Crystal  Symmetry  Case  measured  Functional  Volume [Å³/atom]
Mg2SSe  #115  -0.8% [001] uniaxial strain  -  DFT-PBEsol  24.2
norsethite BaMgC2O6  #167  under an applied pressure of 16 GPa  BaMgC2O6 (R32) at ambient pressure: volume 12.19 Å³/atom (diffraction)  PET-OMAD-S (machine-learned potential)  10.3